[HSE06] monoclinic MnS6F2 (C2/m, No. 12), AFM, alternating (010) planes: magnetic moment = 0.0 μB/atom
[MS-B86bl] monoclinic NpSi (P2_1/m, No. 11), biaxial ε∥ = +4.5%, (100) plane: magnetic moment = 0.0 μB/atom
[MVS] cubic TaCo2Al (Fm-3m, No. 225), +1% biaxial strain in (001), no Poisson relaxation: magnetic moment = 0.5 μB/atom [measured: unstrained TaCo2Al (Fm-3m): saturation moment per atom = 0.375 μB]
[r2SCAN] scheelite-type GdAsO4: magnetic moment = 1.2 μB/atom
[LDA] orthorhombic CrPt5 (Cmmm, No. 65): magnetic moment = 0.4 μB/atom
[HSE06] Mn4Co3Ni (P4/mmm): magnetic moment = 2.5 μB/atom
[mTASK] rhombohedral NiTiO3 (R32, No. 155), ordered R32 structure with 75% unlike-atom pairs: magnetic moment = 0.4 μB/atom [measured: NiTiO3 (R-3): saturation moment per atom = 0.446 μB (in a saturating field, 1.5 K, pulsed-field magnetisation)]
[WC] monoclinic CrRh2Te4 (C2/m, No. 12): magnetic moment = 0.4 μB/atom
[r2SCAN] cubic Pu4BiN3 (Pm-3m, No. 221): magnetic moment = 2.5 μB/atom
[PBEsol] rhombohedral La2VNiO6 (R-3, No. 148), biaxial ε∥ = -1%, (0001) plane (remark: not the ground state): magnetic moment = 0.2 μB/atom
[r²SCAN+D3(BJ)] trigonal VTi2S2Se4 (P3m1, No. 156), lattice fixed to that of TaTi2S2Se4: magnetic moment = 0.1 μB/atom
[TM] monoclinic MnO4 (P2/m, No. 10), AFM, alternating (001) planes: magnetic moment = 0.0 μB/atom